Calculated properties

| Formula | Space group | Case | experimental value | Method | Remark | Result |
|---|---|---|---|---|---|---|
| Al2PSb | R3m | uniaxial [0001] strain of +2.25%, laterally clamped | - | HSE06 | without LO-TO splitting | top zone-centre optical mode 424 cm⁻¹ |
| Mn5As | Cmmm | - | - | PBEsol+DMFT | - | long-time d-shell moment in the paramagnet (maximum over sites) 2.539 Bohr magnetons; max. d-shell μ_inst 2.932 Bohr magnetons |
| LaTiAs | P4/nmm | - | - | PET-MAD-S 1.6 (machine-learned potential) | without LO-TO splitting | top zone-centre optical mode 265 cm⁻¹ |
| ZrFeRhGa | F-43m | - | - | PBEsol+DMFT | - | long-time d-shell moment in the paramagnet (maximum over sites) 0.199 Bohr magnetons; max. d-shell μ_inst 1.726 Bohr magnetons; quasiparticle mass renormalization 1.474 |
| SnPt3Te8 | C2/m | - | - | rev-vdW-DF2 | - | mean atomic volume 27.8 Å³/atom |
| Zn6S5Te | Cm | -1% strain applied along the [010] axis | - | HSE06 | - | distance from Zn to its farthest first-shell neighbor 2.595 Å; strain averaged over the two transverse directions 0.282 % |
| Sr4TiSnO8 | C2/m | - | - | LDA+U | doubtful | hole eff. mass (directional harmonic avg.) 1.831 m₀ |
| Zr2Cu2Ag2InAl | P-4m2 | in the Zr2Pd2Ag2InAl lattice | - | optB88-vdW | - | mean density of states in a window of roughly ±0.2 eV centred on E_F 0.379 states/eV per atom |
| rocksalt MgSe | - | +4.5% equibiaxial strain in (110) | unstrained MgSe (zincblende, F-43m): band gap = 4.0 eV | HSE06 | - | theoretical direct gap E_g,dir 2.750 eV |
| Zr2TaCN | C2 | in the Zr2VCN lattice | - | r2SCAN | - | average nearest-neighbour interatomic distance 2.160 Å; mean Ta-site bond distance (CN = 4) 2.163 Å |
| CdAlPS | R3m | - | - | PBEsol | - | Debye temperature derived from elastic moduli 338.7 K |
| AgInSe2 | R-3m | +0.75% equibiaxial strain in (11-20) | unstrained AgInSe2 (I-42d): highest zone-centre phonon = 219 cm⁻¹ (single crystal, polarised far-infrared reflectivity at room temperature) | PBEsol | without LO-TO splitting | top zone-centre optical mode 163 cm⁻¹ |
| Mo2Sn3Pb | Fmm2 | - | - | PBEsol | - | longitudinal wave velocity of the polycrystalline aggregate 4.775 km/s; polycrystalline shear wave velocity 2.796 km/s; Debye temperature derived from elastic moduli 335.7 K |
| Na2CuPS4 | I-4 | - | - | PBEsol | - | elastic stiffness c11 69.51 GPa; elastic stiffness c12 31.43 GPa; elastic stiffness c13 35.26 GPa; elastic stiffness c33 31.33 GPa; elastic stiffness c44 19.49 GPa |
| CdHgSSe | P3m1 | - | - | LDA | without LO-TO splitting | top zone-centre optical mode 290 cm⁻¹ |
| Pt5IrGe2Si | Amm2 | - | - | r2SCAN | - | ΔE_f -0.39 eV atom⁻¹ |